Calculated properties

## MgZnO2 [P-4m2], +0.5% biaxial strain in the (001) plane
PBE results
V/N: 12.3 Å³/atom

## hexagonal CdTe, +1% biaxial strain parallel to (11-20)
PBEsol results
calculated Eg: 0.59 eV
experimental value: CdTe (P63mc): band gap 1.47 eV (film, UV-Vis absorption)

## LaTiO3 [P3m1]
WC results
magnetization M: 0.20 Bohr magnetons per atom
experimental value: LaTiO3 (phase not stated): saturation moment per atom 0.0014 μB (4.2 K, weak ferromagnet)

## HfZrO3Te [Pmm2]
PBEsol results
lowest optical phonon frequency at Γ (imaginary shown as negative): 42.21 cm-1
mean clamped-ion dielectric constant: 10.39
directionally averaged long-wavelength refractive index: 3.223

## VFeCoGe [F-43m]
LDA results
mean density of states in a window of roughly ±0.2 eV centred on EF: 0.632 states/eV per atom
mean Fermi speed: 1.753 10⁵ m/s
spin polarization near EF: 73.35 %
maximum local spin moment: 0.995 Bohr magnetons

## CoPtCu [P3m1]
PBEsol results
magnetization M: 0.63 Bohr magnetons per atom

## Sr2ScTaO6 [Amm2]
PBEsol results
lowest optical phonon frequency at Γ (imaginary shown as negative): 36.19 cm-1

## ordered GaTe0.5S0.5 [P-6m2], +0.75% biaxial strain parallel to (0001)
PBE+D3(BJ) results
V/N: 25.9 Å³/atom

## ordered Sr0.5Ca0.5ZrO3 [P4/mmm]
WC results
calculated Eg: 3.28 eV

## WS3 [P6/mmm]
GFN1-xTB (tight binding) results
V/N: 27.6 Å³/atom

## CsGaOSe [Pmm2]
MACE-MPA-0 (machine-learned potential) results
V/N: 26.2 Å³/atom

## TaWMo2Ge4Si4 [Imm2]
PBE results
longest Ge–X distance (X = first-shell neighbor): 2.769 Å

## anti-CdCl2-type Cs2O
r2SCAN results
calculated min. direct gap: 1.829 eV
experimental value: smallest direct gap 2.2 eV (powder, 4.2 K, optical absorption)

## ordered AlSb0.25As0.75 [P-43m]
PBEsol results
harmonic mean of the directional hole effective masses: 0.197 mₑ
GH: 36.05 GPa
polycrystalline Young's modulus (Hill): 91.60 GPa
single-crystal elastic constant C11: 99.46 GPa
single-crystal elastic constant C12: 50.08 GPa

## Sr2InTaO6 [C2/m]
LDA results
calculated Eg: 3.69 eV
experimental value: Sr2InTaO6 (P21/c): band gap 3.84 eV (powder, diffuse reflectance)

## TlScSSe [R3m]
SevenNet-l3i5 (machine-learned potential) results
GH: 22.48 GPa
polycrystalline Young's modulus (Hill): 57.45 GPa
single-crystal elastic constant C11: 79.06 GPa
single-crystal elastic constant C12: 24.76 GPa
single-crystal elastic constant C13: 27.44 GPa
single-crystal elastic constant C33: 70.51 GPa